We ran r²SCAN on hafnium nitride [P-6m2, No. 187] and found that its average volume per atom is 12 A^3/atom. As measured, HfN (Fm-3m) has a volume of 11.53 Å³/atom (diffraction). When IrHf2NbO8 [Cmm2, No. 35] (-1.2% [100] uniaxial strain) is calculated with LDA, the average volume per atom is 11 A^3/atom. We ran PBEsol on 3C-silicon carbide [F-43m, No. 216] and found that its low-frequency dielectric constant is 10. When SiC (F-43m) is measured, the static permittivity is 10 (3C). When hcp yttrium (at 4 GPa) is calculated with PBE, the cell length a is 3.544 angstrom, the c-axis length is 5.536 angstrom, the ρ is 4.903 g/cm^3, the nearest-neighbor distance averaged over all atoms is 3.442 angstrom, the smallest first-neighbour distance of yttrium is 3.442 angstrom and the maximum first-shell bond length around yttrium is 3.544 angstrom. In the lab, Y (hcp, P63/mmc) at ambient pressure shows a = 3.64, c = 5.74 Å (298 K). In the lab, Y (α, hcp, P63/mmc) at ambient pressure shows a density of 4.469 g/cm³. We ran PBE+D3(BJ) on SnMoS4 [Cm, No. 8] (-3% isotropic strain within the (100) plane) and found that its cell length a is 11.79 angstrom, its b is 3.253 angstrom, its c-axis length is 6.054 angstrom, its ρ is 4.985 g/cm^3, its nearest-neighbor distance averaged over all atoms is 2.435 angstrom and its smallest first-neighbour distance of sulfur is 2.396 angstrom. We ran PBEsol on α-lithium nitride (+1% [0001] uniaxial strain) (remark: doubtful) and found that its minimum optical phonon frequency ω_min at the Γ point (imaginary modes negative) is -100.0 1/cm, its ε_∞ (isotropic average) is 5.997 and its long-wavelength index of refraction (isotropic average) is 2.449. Experiment gives unstrained Li3N (P6/mmm) a refractive index of 2.12 (at 589 nm). We ran GW (G0W0@PBE) on rock-salt magnesium sulfide and found that its calculated minimum direct band gap is 5.203 eV. We ran PBEsol on nickel oxide [R-3m, No. 166] (+2.4% isotropic strain within the (11-20) plane) and found that its calculated bandgap is 0.6 eV. Measurements on unstrained NiO (R-3m) find a band gap of 3.5 eV (4 K, optical reflectivity). We ran PBE0@PBE on CdMg3O4 [Cm] and found that its calculated minimum direct band gap is 3.967 eV. We ran GW (G0W0@PBE) on zinc-blende CdSe [F-43m] (-0.75% biaxial strain in the (111) plane) and found that its calculated minimum direct band gap is 1.264 eV. When unstrained CdSe (sphalerite, F-43m) is measured, the band gap is 1.7 eV (300 K, direct). We ran AM05+U on DyFe2Si2 [I4/mmm] (remark: doubtful: the cells may be in different spin or electronic states, so their differences needn't come from the stated change) and found that its net magnetic moment μ is 1.1 μB per atom. When cubic perovskite rubidium tantalate is calculated with LDA, the structural energy difference relative to the Amm2 form is -0.07 meV/atom.